Simulation summary

Cu<sub>2</sub>ZnGeSe<sub>4</sub> (space group P-42c, tetragonal); HSE06 hybrid DFT; theoretical least direct gap 1.04 eV [experiment: Cu2ZnGeSe4 (I-4): band gap 1.38 eV (powder, diffuse reflectance)]